Q: What does r2SCAN+U fit to orders give for orthorhombic CrCl2F (Immm)?
A: The magnon bandwidth from energy mapping is 23 meV, the θCW (fit to energies of magnetic configurations) is -59 K, the spin-wave velocity vsw from exchange constants fitted to different magnetic orders is 8.1 km/s and the Néel temperature in the mean-field approximation from a fit to the energies of magnetic configurations is 102 K.

Q: What does r2SCAN (on a learned potential's structures, which DFT didn't relax again where its forces were small, with any size correction from that potential's own relaxations) give for monoclinic Li2SiS3 (Cc) (ion: Li, by: vacancy, directions: 1)?
A: The Em(V_Li) is 0.26 eV.

Task: estimate the r2SCAN result for Sr2AuN (Cmcm).
Answer: net magnetization 0.0 μ_B/atom

Task: estimate the PBE result for tetragonal NbBO4 (I41/a).
Answer: volume per atom 8 Å^3/atom
When NbBO4 (I41/amd) is measured, the volume is 8.81 Å³/atom (diffraction).

Task: estimate the PBE result for Ti2NCl2 MXene.
Answer: calculated Eg 0.0 eV

Q: What does r2SCAN+D4 give for BPH3F5 (P-1)?
A: The formation energy per atom is -1.9 eV atom⁻¹.

Task: estimate the r2SCAN result for orthorhombic NbNSe (Pmmn).
Answer: formation energy per atom -1.0 eV atom⁻¹

Task: estimate the r2SCAN result for LiVO2 (P63/mmc) (no spin).
Answer: calculated Eg (direct) 1.39 eV

Task: estimate the PBE result for ZrCoSi2 (Cmcm).
Answer: bulk modulus B0 162 GPa

Task: estimate the HSE06 result for RbMn3CrO8 (Cm).
Answer: calculated Eg (direct) 2.07 eV

Task: estimate the r2SCAN+rVV10 result for CdSnSb2 (Pmc21).
Answer: shear modulus 19 GPa and Young modulus 51 GPa

Task: estimate the r2SCAN+rVV10 result for hexagonal HgRbCl3 (P63/mmc).
Answer: net magnetization 0.0 μ_B/atom

Task: estimate the r2SCAN result for AcNi2Sn2 (C2/m).
Answer: formation energy per atom -0.5 eV atom⁻¹

Q: What does r2SCAN give for orthorhombic CuCs4O3 (Cmcm) (remark: the magnetic order is undecided)?
A: The highest magnetic moment on any atom is 0.44 μB, the Js is 0.03 T, the absolute DOS spin polarization at EF is 32 % and the energy gain of the FM state over the most stable alternative spin configuration is 0.0 meV per magnetic atom.

Q: What does PBE give for monoclinic K6Te5 (C2/m)?
A: The volume per atom is 43 Å^3/atom.

Q: What does r2SCAN give for trigonal InAgTe2 (P-3m1)?
A: The formation energy per atom is -0.2 eV atom⁻¹.
Experimentally, InAgTe2 (I-42d) has a formation enthalpy of -123 kJ/mol.

Task: estimate the LDA result for orthorhombic AlOF (Pmmn) (compare: mixture).
Answer: LDA-calculated energy gap 5.77 eV

Task: estimate the r2SCAN+rVV10 result for Li6OF4 (R-3m).
Answer: net magnetization 0.0 μ_B/atom

Q: What does PBE give for NaNi2ScO6 (P21/m)?
A: The formation energy per atom is -1.5 eV atom⁻¹.

Q: What does r2SCAN+rVV10 give for K2MnO3 (Cmcm)?
A: The crystal density is 3.10 g/cm^3 and the cohesive energy is 4.20 eV atom⁻¹.
Experimentally, K2MnO3 (phase not stated) has a density of 3.071 g/cm³ (298 K).

Task: estimate the r2SCAN result for tetragonal K2BF4Cl (P-4m2).
Answer: crystal density 2.21 g/cm^3

Task: estimate the r2SCAN result for LiI (Fm-3m).
Answer: crystal density 4.08 g/cm^3 and cohesive energy 2.78 eV atom⁻¹
In the lab, it shows a density of 4.076 g/cm³ (cubic) and a cohesive energy of 130 kcal/mol (heat of vaporization).

Q: What does r2SCAN+D4 give for moncheite (PtTe2)?
A: The energy released on O2 uptake is 2.83 eV per molecule and the O2 mass uptake (step 1) is 3.6 %.

Q: What does r2SCAN+U+rVV10 give for tetragonal CrTl3BrCl4 (P4/mbm)?
A: The highest magnetic moment on any atom is 3.38 μB, the Js is 0.00 T and the energy gain of the FM state over the most stable alternative spin configuration is -4 meV per magnetic atom.

Q: What does r2SCAN give for monoclinic ThBi3O4F5 (P21/m)?
A: The formation energy per atom is -2.7 eV atom⁻¹.

Task: estimate the r2SCAN+U result for monoclinic Mn2Si2O7 (Cm).
Answer: crystal density 3.79 g/cm^3

Task: estimate the r2SCAN result for HfTa2Ir2B2 (Cmmm).
Answer: bulk modulus B0 275 GPa

Q: What does r2SCAN+rVV10 give for chalcopyrite CdGeAs2 (I-42d)?
A: The net magnetization is 0.0 μ_B/atom.

Q: What does r2SCAN+rVV10 give for orthorhombic Ni2KO4 (Pmmn)?
A: The calculated Eg is 0.2 eV.

Q: What does HSE06 give for CdGa4Sb4Te (Imm2)?
A: The calculated Eg is 0.9 eV.
Experiment gives CdGa4Sb4Te (alloy, F-43m) a band gap of 0.8 eV (300 K, handbook value).

Q: What does r2SCAN give for triclinic BiB5O9 (P1)?
A: The V_avg (vs. Li, lower cutoff 1.5 V) is 2.32 V, the Li storage capacity down to 1.5 V is 293 mAh/g and the ΔV/V0 after Li uptake to a lower cutoff of 1.5 V is -22 %.

Task: estimate the diffusion Monte Carlo on cohesion (with LDA's fixed nodes) result for monoclinic Ca5Si2N6 (Cm).
Answer: DMC cohesive energy 4.99 eV atom⁻¹